Simulation summary

compound; symmetry; system; functional; remark; work function [eV]; experiment
Li-Ag-Cd compound LiAg₂Cd; Fm-3m; (110) slab, 4.6 Å thin film; PBE; -; 3.75; -
rock-salt lanthanum monoselenide; Fm-3m; (001) slab, 9.2 Å thin film; BLYP; -; 1.83; -
SnPbSi₃CGe₄; Cm; (010) slab, 7.8 Å thin film; PW91; -; 4.19; -
LaFeSi; P4/nmm; (100) surface, 10.1 Å film; r2SCAN+rVV10; -; 3.24; LaFeSi (P4/nmm): work function 3.2 eV (powder)
PtGe2; Pnnm; (001) surface, 4.4 Å film; PBEsol; -; 4.83; -
scandium hafnium carbide (ScHf₂C₃); P-3m1; (10-10) slab, 5.7 Å thin film; PBEsol; -; 3.88; -
titanium sulfide (Ti₃S₄); P6₃/m; (0001) slab, 5.0 Å thin film; PBE; doubtful; 4.24; -
silver indium telluride; R-3m; (11-20) slab, 8.4 Å thin film; r2SCAN; -; 4.80; -
perovskite YTiO₃; -; (001) slab, 7.8 Å thin film; PBEsol; -; 3.00; -
zirconium molybdenum nitride (ZrMoN₂); P-6m2; (11-20) slab, 5.5 Å thin film; PBE; -; 3.29; -
tantalum disulfide; -; neutral S-site vacancy in a sheet, supercell of 36 atoms; PBE; doubtful; 5.08; -
strontium platinum silicide (SrPtSi); P2₁3; (001) slab, 9.7 Å thin film; PBEsol; -; 3.42; -
rock-salt tin selenide; Fm-3m; (110) slab, 6.3 Å thin film; HSE06; doubtful; 4.27; SnSe (Pnma): work function 3.9 eV
BeAlB; F-43m; (110) surface, 7.0 Å film; PBEsol; -; 4.52; -
lithium aluminum gallium arsenide (Li₂AlGa₂As); P3m1; (11-20) slab, 6.4 Å thin film; PBEsol; -; 4.23; -
Sc2VN3; -; (10-10) film, about 8 Å thick ({211} on the underlying cubic axes), with In for the outermost Sc; r2SCAN; -; 4.80; -
IrNiGaBi; Pmn21; (010) surface, 10.5 Å film; r2SCAN; -; 4.30; -
ZrSi2; Cmcm; (001) surface, 5.5 Å film; LDA; -; 4.53; ZrSi2 (Cmcm): work function 3.95 eV
Ti-Cu compound Ti₂Cu; I4/mmm; (100) slab, 4.3 Å thin film; PBEsol; -; 3.81; -
YN; -; (001) film, about 12 Å thick, with Sc for the outermost Y; LDA; -; 4.55; -
MoSSe; -; Cl atom occupying a Se lattice site in a sheet, 25% Cl doping; PBE; doubtful; 3.90; -
ordered InP₀.₅Sb₀.₅; -; film with its surfaces parallel to the (11-20) planes, thickness ≈ 8 Å, indices referred to the ordered cell, N substituted for the outermost P; PBE; -; 4.25; -
carbon; Fmmm; 2D slab, 2-layer; rVV10; -; 4.27; C (graphene): work function 4.5 eV (monolayer, undoped)
HfTiSi4; F222; (110) surface, 4.2 Å film; PBE; -; 3.67; -
lithium tantalum sulfide (LiTa₂S₄); P-3m1; 2D slab, 1 ML; PBE+D3(BJ); -; 5.78; -
ditantalum silicide; -; film with its surfaces parallel to the (101) planes, with a thickness of about 10 Å; LDA; -; 4.02; -
1T-platinum diselenide; -; 2D slab, 4-layer; LDA; doubtful; 4.98; -
MoSiC₂; P6₃mc; (11-20) slab, 6.2 Å thin film; optB88-vdW; -; 4.98; -
Co-Ni-Cu compound CoNiCu; Imm2; (100) slab, 6.2 Å thin film; PBEsol; -; 4.55; -
PtPdSi2; P21/m; (001) surface, 12.1 Å film; r2SCAN; -; 4.75; -
Ti2CN; Pmmn; (100) surface, 4.5 Å film; optB88-vdW; -; 3.98; -
η-Hf3N2; R-3m; (11-20) surface, 11.3 Å film; PBE; -; 3.21; -